Simulation summary

Compound  Space group  System  Method  Remark  Volume [Å³/atom]  lab value
trigonal Se  P3121, No. 152  -  r²SCAN  doubtful: it relaxed to a cell whose proportions differ from the given one's by over 8%  29.0  volume = 26.10 Å³/atom (diffraction)
SnGeSi2O8  Imm2  +2.4% biaxial strain in the (100) plane  GGA-PBEsol  -  9.7  -
hexagonal Lu3CuS3Te2  P-62m, No. 189  -  PET-OMAD-S (machine-learned potential)  -  35.0  -
alpha-Ti  P63/mmc, No. 194  -  LDA  -  16.2  volume = 17.64 Å³/atom (diffraction)
NaAuSe  P4/nmm  -  rev-vdW-DF2  -  23.3  -
hexagonal diamond (C)  -  -  revPBE+D3(BJ)  -  5.6  volume = 5.66 Å³/atom (diffraction)
rhombohedral ordered Mg0.5Zn0.5O  R-3m, No. 166  biaxially strained by -1.5% in the (0001) plane  GGA-PBEsol  -  9.5  -
hexagonal AuAg2Bi  P-6m2, No. 187  -  MACE-MPA-0 (machine-learned potential)  -  21.9  -
trigonal AuYS2  P3m1, No. 156  -  PBE+D3(BJ)  -  23.6  -
orthorhombic Fe3NiB4  Imm2, No. 44  -  GGA-PBEsol  -  7.8  -
FeB-type HfSi  -  -  LDA  -  16.4  volume = 16.97 Å³/atom (diffraction)
trigonal CsTlSnF6  P3m1, No. 156  -  GGA-PBEsol  -  18.9  -
MnFePtPd  Cmmm  +2% biaxial strain in the (001) plane  GGA-PBEsol  -  14.2  -
TlSe  P63/mmc  -0.5% biaxial strain in the (0001) plane  PET-OMAD-S (machine-learned potential)  -  31.9  unstrained TlSe (I4/mcm): volume = 28.02 Å³/atom (diffraction)
cubic Ta2MoCd  Fm-3m, No. 225  -  PET-OMat-S (machine-learned potential)  -  18.0  -
tetragonal Pb2TiSnO6  P4mm, No. 99  -  LDA  -  12.8  -
trigonal ordered AlSe0.25S0.75  P3m1, No. 156  -  PBE+D3(BJ)  -  22.2  -
trigonal NbW  P3m1, No. 156  -  r²SCAN  -  17.4  -
B2 PdMn  Pm-3m  -1.5% biaxial strain in the (110) plane  GGA-PBEsol  -  14.0  unstrained PdMn (Pm-3m): volume = 15.63 Å³/atom (diffraction)
orthorhombic ordered Sn0.25Si0.75  Fmm2, No. 42  -  GGA-PBEsol  -  25.1  -
trigonal ordered MoSe0.5Te1.5  P3m1, No. 156  -  PBE+D3(BJ)  -  23.0  -
cubic Cu  Fm-3m, No. 225  -  GGA-PBE  -  12.0  volume = 11.81 Å³/atom (diffraction)
trigonal Sb2AlP3  P-3m1, No. 164  -  LDA  -  19.4  -
alpha-Ga2O3  R-3c  -  PBE+D3(BJ)  -  10.0  Ga2O3 (C2/m): volume = 10.44 Å³/atom (273 K, diffraction)